We ran r²SCAN on Al3As2N in Cmc21 and found that its mass density is 3.853 g/cm3, its average nearest-neighbor distance ⟨dNN⟩ is 2.099 Å, its a-axis lattice constant is 11.17 Å, its lattice parameter b is 6.344 Å, its c-axis lattice parameter is 5.953 Å and its average bond length from N to its 4 closest atoms is 1.936 Å. We ran r²SCAN on MnFePdGa in F-43m and found that its total magnetic moment per atom is 1.53 μB per atom. We ran mBEEF on Pb2Hg2S3Se in R-3m (remark: doubtful: it includes the strain energy of another functional's geometry) and found that its enthalpy of formation is -0.21 eV atom⁻¹. When NaScAg2Cl6 in R3 (+1.5% biaxial strain in the (0001) plane, other dimensions held) is calculated with PBEsol (remark: without LO-TO splitting), the highest optical phonon frequency at Γ is 276 cm-1. We ran LAK on rhombohedral Al4C3 in R-3m (ε_biax = +2% in the (10-10) plane) and found that its computed min. direct gap is 2.596 eV. We ran PBEsol on Ga2NP in P3m1 (remark: doubtful) and found that its electron-phonon resistivity at 300 K is 53.1 μΩ·cm. When MgPd3Ag2 in P-3m1 is calculated with r²SCAN, the enthalpy of formation is -0.32 eV atom⁻¹. We ran LDA on Tl3AsSe3 in R3m (under 1.5 GPa pressure) and found that its volume per atom is 25.4 Å^3/atom. When Tl3AsSe3 (R3m) at ambient pressure is measured, the volume is 28.50 Å³/atom (diffraction). We ran PBEsol on cubic SrHfO3 (under 10 GPa pressure) and found that its volume per atom is 13.1 Å^3/atom. We ran MACE-MPA-0 (machine-learned potential) on Ti2V3Cr in R-3m (remark: doubtful: it relaxed to a cell whose proportions differ from the given one's by over 8%) and found that its volume per atom is 14.7 Å^3/atom. We ran r²SCAN on SnPbTi2O6 in P4mm and found that its volume per atom is 13.3 Å^3/atom. We ran WC on MgTe in Fm-3m and found that its computed E_gap is 0.38 eV. Measurements on MgTe (phase not stated) find a band gap of 3.5 eV (approximate value). When NaRuF6 in R-3 is calculated with PBEsol (remark: doubtful: it relaxed to a cell whose proportions differ from the given one's by over 8%), the highest spin moment of any atom is 1.722 Bohr magnetons. We ran r²SCAN on Mg4ZnCd3In4 in P-43m and found that its electronic DOS in a window of about ±0.4 eV centered on the Fermi energy is 0.348 states/eV per atom. We ran PET-OMat-S (machine-learned potential) on Ti3W2Al in P4/mmm and found that its Hill-averaged shear modulus GH is 42.56 GPa, its Young's modulus E in the Hill approximation is 116.6 GPa, its c11 is 194.2 GPa, its c12 is 142.0 GPa, its c13 is 117.8 GPa and its c33 is 199.7 GPa. When Bi2WO6 in Aea2 (uniaxial ε_[010] = -2.25%, ε⊥ = 0) is calculated with r²SCAN (remark: without LO-TO splitting), the highest optical phonon frequency at Γ is 996 cm-1. When unstrained Bi2WO6 (orthorhombic Aurivillius, Pca21) is measured, the highest zone-centre phonon is 816 cm⁻¹ (powder, 300 K, Raman). When YZrB4 in Immm is calculated with SevenNet-0 (machine-learned potential), the volume per atom is 11.1 Å^3/atom. We ran LDA on W3Nb in Pmm2 (remark: doubtful) and found that its electronic DOS in a window of about ±0.2 eV centered on the Fermi energy is 0.719 states/eV per atom. We ran LDA on half-Heusler HfIrBi in F-43m (remark: without LO-TO splitting) and found that its highest optical phonon frequency at Γ is 162 cm-1. We ran PET-OMat-S (machine-learned potential) on Y2CoRu3P4 in C222 ((001) in-plane biaxial strain of +2%, no out-of-plane cell relaxation) and found that its strain energy Es is 12.29 meV per atom and its average of the two in-plane principal stresses (tension taken as positive) is 5.912 GPa. When Li3TaS4 in P-43m is calculated with HSE06+BSE, the binding energy of the lowest zero-momentum exciton is 1.897 eV and the lowest optically allowed excitonic transition energy is 2.649 eV. When VNb2TaC4 in Pmm2 is calculated with PBEsol, the volume per atom is 10.5 Å^3/atom. When TaSe2 in R-3m is calculated with HSE06+D3(BJ) (remark: without LO-TO splitting), the highest optical phonon frequency at Γ is 290 cm-1. We ran LDA on Ca2Zn2OSe2F2 in I4/mmm and found that its average ε∞ is 5.623, its isotropically averaged refractive index n(λ → ∞) is 2.371 and its ne − no is -0.258.